First-principles data

Crystal	Space group	Case	Method	Remark	Result	lab value
ordered LaSe0.75S0.25	Pm-3m	-	PBEsol	-	bulk modulus 80 GPa	-
Ba3ZnO4	Cmmm	-	r²SCAN+D4	-	hole mass (harmonic mean over directions) 0.855 m_e	-
ordered Sr0.5Ca0.5Se3	P-4	-	HSE06	-	calculated band gap 1.92 eV	-
A15 V3Ge	Pm-3n	+2.4% uniaxial strain along [110]	HISS	-	calculated band gap 0.00 eV	unstrained V3Ge (A15, Pm-3n): band gap 0 eV (a metal, no gap)
Au4Al	Cmmm	-	GAM	-	volume 19.5 Å³ per atom	Au4Al (P213): volume 16.59 Å³/atom (diffraction)
Mg4YSc3Ir2	Amm2	-1.5% biaxial strain in the (010) plane	PBEsol	-	lowest optical phonon at the zone centre (negative if imaginary) 84.63 cm⁻¹	-
ZnCd4S2Se3	R3m	-	LDA	-	hole mass (harmonic mean over directions) 0.160 m_e	-
KNaMg2As2	P4mm	-	PBEsol	without LO-TO splitting	highest zone-center phonon frequency 301 cm⁻¹	-
Pd10CdIn	C2/m	-	HSEsol	-	volume 15.1 Å³ per atom	-
ScAgCuAl	F-43m	-	HSEsol	without LO-TO splitting	highest zone-center phonon frequency 265 cm⁻¹	-
V4C3	Cmmm	-	PET-MAD-S 1.6 (machine-learned potential)	-	shear modulus (Hill average) 151.0 GPa; Young's modulus (Hill average) 372.3 GPa; Poisson's ratio (Hill average) 0.233; longitudinal speed of sound in a polycrystal 8.660 km/s; transverse speed of sound in a polycrystal 5.112 km/s; elastic Debye temperature 786.9 K	-
MgCd3SeTe3	R3m	-	r2SCAN	-	lowest optical phonon at the zone centre (negative if imaginary) 24.74 cm⁻¹	-
ordered In0.8Ga0.2P	R3m	with the lattice vectors of In4GaAs5	r2SCAN	-	mean distance to the nearest neighbour 2.580 Å; mean distance from the P site to its 4 nearest neighbours 2.610 Å	-
YZnGa2Al4	P4/mmm	-	MACE-MPA-0 (machine-learned potential)	-	volume 18.6 Å³ per atom	-
CdCu	P-6m2	-	sX-LDA	-	density of states within about 0.2 eV of the Fermi level 0.281 states/eV per atom; mean Fermi velocity 13.61 10⁵ m/s	-
TiO	P-62m	+4.5% biaxial strain in the (0001) plane	PET-OMat-S (machine-learned potential)	-	volume 11.2 Å³ per atom	unstrained TiO (Fm-3m): volume 9.89 Å³/atom (diffraction)